Computed values

At the r2SCAN meta-GGA level, tetragonal TaRhNi2 (space group I-4m2) shows a resistivity ρ at 300 K of 17.5 uOhm cm.

At the r2SCAN meta-GGA level, cubic MgLaCd2 (space group Fm-3m) shows a resistivity ρ at 300 K of 16.8 uOhm cm.

At the r2SCAN meta-GGA level, Ti2CGe MAX phase (space group P63/mmc) (+1.5% biaxial strain in the (10-10) plane) shows a resistivity ρ at 300 K of 20.6 uOhm cm. In experiments on unstrained Ti2CGe (211 MAX phase, P63/mmc), the resistivity is 30 μΩ cm (300 K).

At the DFT (PBEsol) level, tetragonal Ba4LiZn (space group P4/mmm) shows a resistivity ρ at 300 K of 75.9 uOhm cm.

According to r2SCAN meta-GGA, tetragonal TiAl2Si (space group I4/mmm) (using the ZrAl2Si cell parameters) has a resistivity ρ at 300 K of 44.3 uOhm cm.

At the r2SCAN meta-GGA level, SrZn2Ge2 (space group P-3m1) shows a resistivity ρ at 300 K of 33.2 uOhm cm. Measurements on SrZn2Ge2 (I4/mmm) find a resistivity of 53.6 μΩ cm (single crystal, in the basal plane, 295 K, four-probe).

At the DFT (PBEsol) level, tetragonal TaPd2Zn (space group P4/mmm) shows a resistivity ρ at 300 K of 10.6 uOhm cm.

According to DFT (PBEsol), tetragonal RuNiAgAl2 (space group I4mm) (biaxially strained by +0.75% in the (001) plane) has a resistivity ρ at 300 K of 10.6 uOhm cm.

At the r2SCAN meta-GGA level, rhombohedral Sr2Ir3Cu (space group R-3m) (remark: doubtful) shows a resistivity ρ at 300 K of 144.4 uOhm cm.

According to r2SCAN meta-GGA, hexagonal Ti4AuAsO2 (space group P-6m2) has a resistivity ρ at 300 K of 122.0 uOhm cm.

At the DFT (PBEsol) level, tetragonal Ba2ZnCu (space group P4/mmm) shows a resistivity ρ at 300 K of 51.8 uOhm cm.

At the r2SCAN meta-GGA level, tetragonal Mg6InSn (space group P4/mmm) shows a resistivity ρ at 300 K of 7.9 uOhm cm.

According to DFT (PBEsol), orthorhombic RhPt (space group Pmmn) has a resistivity ρ at 300 K of 8.5 uOhm cm.

At the r2SCAN meta-GGA level, tetragonal V2NiCu (space group P4/mmm) shows a resistivity ρ at 300 K of 18.8 uOhm cm.

According to r2SCAN meta-GGA, Y4Zr (space group I4/m) has a resistivity ρ at 300 K of 96.7 uOhm cm.

According to r2SCAN meta-GGA, ZrTi2Si6 (space group C222) has a resistivity ρ at 300 K of 17.5 uOhm cm.